First-principles data

## Nb2ZnC [P63/mmc]
DFT-r2SCAN results
mean atomic volume: 14.5 A^3/atom

## As2Se3 [R-3m]
r2SCAN+rVV10 results
mean atomic volume: 23.1 A^3/atom
lab value: As2Se3 (P21/c): volume 25.62 Å³/atom (diffraction)

## Rb2NaAlSb2 [Ibam, no. 72]
r2SCAN+rVV10 results
mean atomic volume: 34.0 A^3/atom

## ZrBeZn [P6_3/mmc, no. 194]
DFT-r2SCAN results
mean atomic volume: 15.3 A^3/atom

## KYBeSe3 [Cmcm]
r2SCAN+rVV10 results
mean atomic volume: 25.7 A^3/atom

## LiNiAl2 [R-3m, no. 166]
DFT-r2SCAN results
mean atomic volume: 12.7 A^3/atom

## Zr5NiSb9 [P4/n, no. 85]
DFT-r2SCAN results
mean atomic volume: 23.1 A^3/atom

## Hg2AuSbF6 [R3, no. 146]
DFT-r2SCAN results
mean atomic volume: 15.7 A^3/atom

## NaCd(SCN)3 [P6_3/m, no. 176]
DFT-r2SCAN results
mean atomic volume: 23.9 A^3/atom

## SrNi2Ge [P6_3/mmc, no. 194]
DFT-r2SCAN results
mean atomic volume: 19.0 A^3/atom

## NaCu4S4 [P-3m1, no. 164]
DFT-r2SCAN results
mean atomic volume: 16.8 A^3/atom

## Tl2Ca2O3 [R-3m, no. 166]
DFT-HSE06 results
mean atomic volume: 18.2 A^3/atom